PET-MAD (a learned potential that was trained on r²SCAN), at its own relaxed structure and not DFT's predicts that RhSn2 [I4/mcm] has a V/N of 19.7 Å³ per atom. In the lab, it shows a volume of 19.37 Å³/atom (diffraction).
r²SCAN-L gives orthorhombic trinickel boride (Ni3B) [Pnma, #62] an enthalpy of formation of -0.22 eV per atom. In the lab, it shows a formation enthalpy of -88.9 kJ/mol (orthorhombic, 298 K).
r²SCAN+D4 predicts that honeycomb sodium iridate (remark: in its own antiferromagnetic order) has a magnetic moment of 0.00 μB/atom.
vdW-DF3-opt2 predicts that rock-salt MgS [Fm-3m] has an isotropic shear modulus of 55.7 GPa, an isotropic modulus of elasticity E of 135 GPa, a Poisson's ratio of a randomly oriented polycrystal of 0.210, a single-crystal elastic constant C11 of 151 GPa, a single-crystal elastic constant C12 of 40.7 GPa and a single-crystal elastic constant C13 of 40.7 GPa.
LAK gives sperrylite (platinum diarsenide) (based on the r2SCAN crystal structure) a theoretical band gap of 0.48 eV. When it is measured, the band gap is 0.5 eV (ceramic, thermal gap, approximate, resistivity vs temperature).
revPBE gives rhombohedral boron carbide (remark: of the electrons alone, at long wavelengths) a RI of 2.88 and a linear birefringence of 0.302. In experiments on it, the refractive index is 3.231 (trigonal, at 589 nm).
DFT-PBEsol gives wittichenite Cu3BiS3 (remark: it relaxed far from the starting structure; the highest polar mode's) a Γ-point TO mode frequency of 351 cm-1.
r²SCAN+rVV10 predicts that orthorhombic lanthanum scandate has a theoretical minimum direct band gap of 4.50 eV. Experiment gives it a band gap of 6.0 eV (onset of optical conductivity).
vdW-DF3-opt2 gives monoclinic CuO [C2/c] a spin contribution to the Cu magnetic moment of 0.00 Bohr magnetons. As measured, it has an ordered moment of 0.68 μB (monoclinic tenorite, AF1 collinear AFM phase, for Cu, neutron diffraction).
BLYP predicts that monoclinic NaSb [P21/c, #14] has a theoretical band gap of 0.41 eV. Experimentally, it has a band gap of 0.8 eV (monoclinic, approximate).
B3LYP predicts that tetragonal Ti2Na2As2O [I4/mmm, #139] has a spin contribution to the Ti magnetic moment of 0.57 Bohr magnetons.
DFT-PBEsol predicts that tetragonal iridium dioxide (IrO2) [P42/mnm, #136] has a magnetic moment of 0.00 μB/atom.